When Al₄N₃P [I4̄2m, No. 121] is calculated with DFT-HSE06, the calculated smallest direct gap is 2.261 eV.
When Ra₄SrO₅ [I4/m, No. 87] (same cell size and shape as Ba₄SrO₅) is calculated with DD-r2SCANH, the calculated smallest direct gap is 4.097 eV.
We ran DFT-HSE06 on magnesium metastannate [P2₁/m, No. 11] (-2.4% axial strain in the [010] direction) and found that its calculated smallest direct gap is 4.301 eV, its strain energy per atom is 5.559 meV/atom and its stress along the uniaxial loading direction (positive for tension) is -5.767 GPa.
When K₃BO₃ [P6₃/m, No. 176] is calculated with AM05, the calculated smallest direct gap is 1.680 eV.
When Sr2AlBiO6 [I4/m] is calculated with DFT-HSE06, the calculated smallest direct gap is 2.400 eV.
When AgBa₂TlI₆ [R3, No. 146] (same cell size and shape as KBa₂TlI₆) is calculated with PBEsol+D3, the calculated smallest direct gap is 3.225 eV.
When SnSi2 [P3m1] (+3.6% biaxial strain in the (0001) plane) is calculated with r2SCAN0 (remark: doubtful), the calculated smallest direct gap is 0.983 eV.
When zinc-blende SiGe [F-43m] (+2.4% uniaxial strain along [001]) is calculated with MS2, the calculated smallest direct gap is 2.313 eV.
When YNiSb [F4̄3m, No. 216] ((001)-plane biaxial strain: -3.6%) is calculated with PBEsol+SOC, the calculated smallest direct gap is 1.124 eV.
When In₂AlGaS₄ [P1, No. 1] (same cell size and shape as In₂AlGaSe₄) is calculated with PBE0, the calculated smallest direct gap is 2.729 eV.
We ran DFT-HSE06 on MgCd₂WO₆ [R3, No. 146] and found that its calculated smallest direct gap is 4.132 eV and its hole effective mass (harmonic mean over directions) is 2.322 m_0.
When Pb₃GeSe₄ [P4/mmm, No. 123] is calculated with DFT-HSE06, the calculated smallest direct gap is 0.544 eV and the hole effective mass (harmonic mean over directions) is 0.113 m_0.
When CsBeBrCl2 [Cc] (-1.2% uniaxial strain along [100]) is calculated with DFT (LDA), the calculated smallest direct gap is 4.803 eV.
When zinc germanium nitride [R3̄m, No. 166] (+2% biaxial (101̄0) strain at constant perpendicular cell length) is calculated with DFT-HSE06, the calculated smallest direct gap is 2.109 eV. Experimentally, unstrained ZnGeN2 (Pna21) has a band gap of 3.4 eV (photoluminescence).
When In₂GaAlP₄ [Cm, No. 8] ((100)-plane biaxial strain: -3.6%) is calculated with M06, the calculated smallest direct gap is 2.282 eV.
When ZrIrSb [F4̄3m, No. 216] (-3.6% biaxial (001) strain at constant perpendicular cell length) is calculated with DFT-HSE06, the calculated smallest direct gap is 3.044 eV. Experimentally, unstrained ZrIrSb (F-43m) has a smallest direct gap of 1.9 eV (powder, diffuse reflectance).
We ran DFT-HSE06 on Ag₂CuAsS₄ [I4̄, No. 82] and found that its calculated smallest direct gap is 1.375 eV.
When SrAuSF [P4/nmm, No. 129] is calculated with optB88-vdW, the calculated smallest direct gap is 0.445 eV.
When Sc2O3 [R-3] is calculated with GW (G0W0@HSE06), the calculated smallest direct gap is 7.011 eV. In the lab, Sc2O3 (Ia-3) shows a band gap of 6.0 eV (approximate).
We ran PBE0 on SnBi₄S₇ [P3̄m1, No. 164] (+2.4% [112̄0] uniaxial strain, lateral dimensions fixed) and found that its calculated smallest direct gap is 1.733 eV.
When K₂TaSCl₅ [I4mm, No. 107] is calculated with rev-vdW-DF2, the calculated smallest direct gap is 2.035 eV.
When Ga₂BAs₃ [Imm2, No. 44] (same cell size and shape as Ga₂BP₃) is calculated with DFT-HSE06, the calculated smallest direct gap is 1.536 eV.
We ran DFT (LDA) on GeSi4C5 [I-4m2] and found that its calculated smallest direct gap is 1.547 eV.
We ran mBEEF on LiAgPb₂I₆ [R3, No. 146] (under 6 GPa pressure) and found that its calculated smallest direct gap is 2.848 eV.